DFT results

PBE+D3(BJ) predicts that PbHgO2 in Pmma has a mean atomic volume of 16 Å^3/atom.
LDA gives NiO in P42/mmc a mean atomic volume of 9 Å^3/atom. When NiO (Fm-3m) is measured, the volume is 9.08 Å³/atom (diffraction).
GFN1-xTB (tight binding) predicts that Ti3O5 in C2/m, monoclinic has a mean atomic volume of 10 Å^3/atom. In the lab, Ti3O5 (C2/m) shows a volume of 10.93 Å³/atom (diffraction).
vdW-DF-C09 gives ordered Hf0.25Ti0.75N in Cmmm, orthorhombic a mean atomic volume of 10 Å^3/atom.
PET-OMat-S (machine-learned potential) gives ZrTa6C7 in R-3m, rhombohedral (biaxially strained by -0.75% in the (0001) plane) a mean atomic volume of 11 Å^3/atom.
PBEsol gives skutterudite BaFe4Sb12 a mean atomic volume of 22 Å^3/atom.
EAM (force field) predicts that Fe6PtNi in P4/mmm, tetragonal (remark: doubtful: it relaxed to a cell whose proportions differ from the given one's by over 8%) has a mean atomic volume of 12 Å^3/atom.
PET-OMat-S (machine-learned potential) gives Zn3In2 in R-3m, rhombohedral a mean atomic volume of 21 Å^3/atom.